According to OFR2, substitutional Au on the In site (AuIn) (site 2 of 2) in γ-indium(II) selenide (#160) (25% Au substitution) has a calculated HOMO-LUMO energy gap ΔE_HL of 0.000 eV.
According to HISS+SOC, a (100)-oriented surface of orthorhombic Bi₂Co₂TaSc (#31) (4.3 Å slab) has an EA of 3.6 eV.
At the WC level, substitutional Mn on the Cu site (MnCu) in cubic Al₆CuAg (#225) (1-in-4 replacement) (remark: doubtful: it includes the strain energy of another functional's geometry) shows an energy of substitution of -0.3 eV.
At the PBEsol level, a (110) film of Cs2LiFeCl6 (about 14 Å thick) (remark: not the ground state) shows a net magnetic moment μ of 0.5 μB per atom.
According to HSE06, neutral Na on the Ba site (NaBa) in cubic Ba₄NaB₃N₆ (#229) (28 atoms per supercell) has a calculated largest energy gap near the Fermi level of 3.130 eV and a calculated HOMO-LUMO energy gap ΔE_HL of 0.000 eV.
According to PBEsol, TiCuAu8 (C2/m) has a N(E) within ~0.4 eV of E_F of 0.442 states/eV per atom and a mixing enthalpy with respect to C2/m TiAu₉ and C2/m TiCu₉ of -24.86 meV atom⁻¹.
When Mg0.4Cd0.6Te (alloy, F-43m) is measured, the band gap is 2.35 eV (film, 5 K). At the HSE06 level, monoclinic ordered Mg₀.₄Cd₀.₆Te (#5) shows a calculated electronic band gap of 2.2 eV.
As measured, undoped BaSi2 (Pnma) has a band gap of 1.3 eV. According to PBEsol, Br substituting for Si (site 1 of 3) in BaSi2 (Pnma) (1 in 16) has a calculated largest energy gap near the Fermi level of 0.239 eV and a calculated HOMO-LUMO energy gap ΔE_HL of 0.000 eV.
At the HISS+SOC level, a (112̄0)-oriented surface of rhombohedral ordered Mg₀.₅Cd₀.₅Se₀.₅Te₀.₅ (#160) (6.6 Å slab) shows a calculated E_g (direct) of 2.913 eV.
At the SevenNet-l3i5 (machine-learned potential) level, tetragonal PdTi₅Sb₂ (#140) shows an elastic stiffness c44 of 18.04 GPa and a ν (Hill average) of 0.378.
In the lab, undoped Ag2SO3 (P21/c) shows an optical gap of 3.31 eV (powder, UV-vis diffuse reflectance). At the DSH level, substitutional Bi on the S site (BiS) in monoclinic Ag₂SO₃ (silver(I) sulfite) (#14) (1-in-8 replacement) shows a calculated largest energy gap near the Fermi level of 2.785 eV, a calculated HOMO-LUMO energy gap ΔE_HL of 1.330 eV, a total spin magnetic moment of the cell of 1 Bohr magnetons and a largest local magnetic moment (spin contribution) of 0.251 Bohr magnetons.
According to TM, trigonal AlCuZr (#157) has a N(E) within ~0.4 eV of E_F of 0.512 states/eV per atom.
According to PET-OMAD-S (machine-learned potential), monoclinic AgCu₇La₂Si₄ (#8) has a bulk modulus K of 113 GPa.
In experiments on undoped YNbO4 (C2/c), the band gap is 4.1 eV. According to DSH, substitutional Se on the Nb site (SeNb) in fergusonite yttrium orthoniobate (#15) (1-in-4 replacement) has a calculated largest energy gap near the Fermi level of 3.438 eV, a calculated HOMO-LUMO energy gap ΔE_HL of 3.438 eV, a total spin magnetic moment of the cell of 1 Bohr magnetons and a largest local magnetic moment (spin contribution) of 0.307 Bohr magnetons.
According to PBEsol, triclinic Ge₆S₃SeTe₂ (#1) has a unit-cell parameter a of 3.942 Å, a unit cell dimension b of 7.271 Å and a cell parameter along the c axis of 10.26 Å.
According to PBEsol, the (110) surface of MgAg2TeSe4 (Imma) (5.6 Å film) has a specific surface energy of 0.3 J/m2.
According to HSE06+D3(BJ), a neutral vacant Sb site (VSb) (site 4 of 5) in trigonal InSb₅Te₉ (#156) (45 atoms per supercell) has a calculated largest energy gap near the Fermi level of 0.348 eV and a calculated HOMO-LUMO energy gap ΔE_HL of 0.000 eV.
According to HSE06, substitutional Bi on the Mg site (BiMg) (site 2 of 2) in triclinic TiMgSiO₅ (#1) (1-in-4 replacement) has a calculated largest energy gap near the Fermi level of 3.377 eV, a calculated HOMO-LUMO energy gap ΔE_HL of 0.550 eV, a total spin magnetic moment of the cell of 1 Bohr magnetons and a largest local magnetic moment (spin contribution) of 0.838 Bohr magnetons.
According to TASK, ScInGaN3 (C2/m) has a calculated largest energy gap near the Fermi level of 2.515 eV and a calculated HOMO-LUMO energy gap ΔE_HL of 2.515 eV.
According to HISS+SOC, a (110)-oriented surface of tetragonal GaAuCa₂ (#123) (10.1 Å slab) has a N(E) within ~0.2 eV of E_F of 0.435 states/eV per atom.
At the HSE06 level, a (001)-oriented surface of orthorhombic SnMgSr (#62) (13.1 Å slab) (remark: doubtful: it includes the strain energy of another functional's geometry) shows a specific surface energy of 0.7 J/m2.
At the DD-r2SCANH level, substitutional Br on the S site (BrS) (next to 2 Ba, 3 K and 1 Th) in monoclinic ThBaK₂S₄ (#10) (1-in-16 replacement) (remark: doubtful) shows a total spin magnetic moment of the cell of 0.000 Bohr magnetons and a largest local magnetic moment (spin contribution) of 0.000 Bohr magnetons.
At the PBEsol level, hexagonal Ca₂SrBa₃O₆ (#189) shows a CBM effective mass of 0.64 m0.
At the TM level, Sr2Ni3 (P-3m1) shows a N(E) within ~0.2 eV of E_F of 0.871 states/eV per atom.